Computed values

Crystal  Symmetry  Case  Functional  Remark  Highest optical phonon frequency at Γ [1/cm]  experiment
FeGa  Pm-3m, cubic  -  PET-OMat-S (machine-learned potential)  without LO-TO splitting  251  -
CdAt2  R-3m, rhombohedral  -  optB88-vdW  without LO-TO splitting  118  -
Mn2C  I4/mcm, tetragonal  in the unit cell of Mn2B  DFT-HSE06  doubtful; without LO-TO splitting  572  -
ordered In0.5Al0.5P  P-4m2, tetragonal  -  PBEsol+D3(BJ)-ATM+SOC  without LO-TO splitting  432  -
Pb2GeSiO8  C2/m, monoclinic  in the unit cell of Sn2GeSiO8  DFT-r2SCAN  doubtful: a control may not isolate what it is meant to, or may not be quite as described; without LO-TO splitting  852  -
Bi2SiO5  Cmc21, orthorhombic  -3% [100] uniaxial strain, lateral dimensions fixed  DFT-r2SCAN  without LO-TO splitting  1040  -
MgHg3S2Te2  Pm, monoclinic  +1.6% biaxial strain parallel to (001)  DFT-r2SCAN  without LO-TO splitting  344  -
NaRa2O6Br  Fm-3m, cubic  -1.5% biaxial strain parallel to (001)  DFT-r2SCAN  without LO-TO splitting  635  -
CuAsS  P-3m1  -  DFT (LDA)  without LO-TO splitting  360  -
ordered CdS0.25Se0.75  Pm, monoclinic  -1.6% biaxial strain parallel to (001)  PET-OMat-S (machine-learned potential)  without LO-TO splitting  253  -
ZnAl2O4 spinel  -  -2.25% [110] uniaxial strain, lateral dimensions fixed  PET-OMAD-S (machine-learned potential)  without LO-TO splitting  768  unstrained ZnAl2O4 (Fd-3m): highest zone-centre phonon 758 cm⁻¹ (single crystal, Raman)
TiTa2W3  P4/mmm  -  EAM (force field)  without LO-TO splitting  250  -
GeTiS2Se2  P3m1  -  r2SCAN+rVV10  without LO-TO splitting  376  -
PbCdSTe  Cm, monoclinic  -  DFT-PBEsol  without LO-TO splitting  217  -
ZrCu2Hg  Fm-3m, cubic  -  PET-MAD-S 1.6 (machine-learned potential)  without LO-TO splitting  198  -
ZnHg4S4Te  I-4, tetragonal  -  DFT-HSE06  without LO-TO splitting  285  -
Cs3RbAu2As2  Pm, monoclinic  in the unit cell of Cs3RbAu2Sb2  DFT-r2SCAN  without LO-TO splitting  189  -
InB4NAs4  R3m  +2.4% biaxial strain in the (10-10) plane  MACE-MPA-0 (machine-learned potential)  without LO-TO splitting  617  -
Cs2PbBr2At2  I4/mmm  at 1.5 GPa  DFT-r2SCAN  without LO-TO splitting  125  -
Ti2PtAl3  P3m1  -  PET-OMat-S (machine-learned potential)  without LO-TO splitting  326  -
Y5AlN6  Cmmm, orthorhombic  -  PET-OMat-S (machine-learned potential)  without LO-TO splitting  578  -
WO3  Pm-3m, cubic  +2.4% biaxial strain parallel to (111)  DFT-r2SCAN  without LO-TO splitting  571  -
NiCu4  I4/m, tetragonal  in the unit cell of PdCu4  DFT-r2SCAN  without LO-TO splitting  202  -
CsLiOsO4  I-4, tetragonal  -  MACE-MPA-0 (machine-learned potential)  without LO-TO splitting  868  -
1T-TiS2  P-3m1  +2% uniaxial strain along [11-20]  rVV10  without LO-TO splitting  342  -
La5YAu4Hg2  I4mm, tetragonal  -  PET-OMat-S (machine-learned potential)  without LO-TO splitting  118  -
RuIr7  Fm-3m, cubic  -  DFT-PBEsol  without LO-TO splitting  208  -
SrCuO6I  P312, trigonal  +0.75% uniaxial deformation along [1-100]  SevenNet-0+D3(BJ) (machine-learned potential)  without LO-TO splitting  639  -
Fe2Pd2Al  R-3m, rhombohedral  -  PET-OMat-S (machine-learned potential)  without LO-TO splitting  295  -
NbAs  I41md, tetragonal  +1.2% biaxial strain parallel to (100)  DFT-r2SCAN  without LO-TO splitting  264  unstrained NbAs (non-centrosymmetric body-centred tetragonal (NbAs type), I41md): highest zone-centre phonon 268.2 cm⁻¹ (single crystal, 300 K, polarized micro-Raman)
ordered Sc0.5Al0.5N  P4/mmm, tetragonal  -1.2% biaxial strain parallel to (001)  DFT-r2SCAN  without LO-TO splitting  646  -
HgZn2CdSSe3  Cm  -  DFT-r2SCAN  without LO-TO splitting  270  -